{"formula": "BaSrTi2O6", "sg": "Fm-3m", "xc": "PBE0", "computed direct gap E_g,dir [eV]": 3.945, "experiment": "BaSrTi2O6 (alloy, Pm-3m): smallest direct gap 3.96 eV (film, optical transmittance)"}
{"formula": "monoclinic Ga4N3F3", "sg": "C2", "xc": "PBEsol+D3(BJ)", "computed direct gap E_g,dir [eV]": 1.124}
{"formula": "SrTiO3", "sg": "P4mm", "xc": "GW (G₀W₀@PBE)", "computed direct gap E_g,dir [eV]": 3.800, "experiment": "SrTiO3 (Pm-3m): smallest direct gap 3.74 eV (photoelectrolysis quantum efficiency)"}
{"formula": "PbSrZr2O6", "sg": "Amm2", "xc": "HSE06@PBE", "computed direct gap E_g,dir [eV]": 5.071}
{"formula": "tetragonal Y2VPO8", "sg": "I-4m2", "case": "(001) in-plane biaxial strain of -1%", "xc": "B3LYP", "computed direct gap E_g,dir [eV]": 4.865}
{"formula": "Bi2As4Se6Te3", "case": "two-dimensional crystal", "xc": "DFT (PBE)", "computed direct gap E_g,dir [eV]": 0.764}
{"formula": "rhombohedral RbAuC2N2", "sg": "R-3", "case": "(0001) in-plane biaxial strain of -1.6%", "xc": "HSE06@PBE", "computed direct gap E_g,dir [eV]": 4.132}
{"formula": "ordered W0.5Mo0.5Se2", "case": "two-dimensional crystal, biaxial strain ε_∥ = -0.8%", "xc": "optB86b-vdW", "computed direct gap E_g,dir [eV]": 1.514}
{"formula": "In3SbSe6", "case": "two-dimensional crystal", "xc": "DFT (PBE)", "computed direct gap E_g,dir [eV]": 1.176}
{"formula": "YSc2In3N6", "sg": "C2", "xc": "hybrid DFT (HSE06)", "computed direct gap E_g,dir [eV]": 2.831}
{"formula": "orthorhombic ordered Si0.5Ge0.5", "sg": "Imm2", "xc": "PBE0", "computed direct gap E_g,dir [eV]": 1.805}
{"formula": "InAlO3", "sg": "R32", "case": "+3% uniaxial strain along [1-100], other dimensions held", "xc": "HSE06@PBE", "computed direct gap E_g,dir [eV]": 4.141}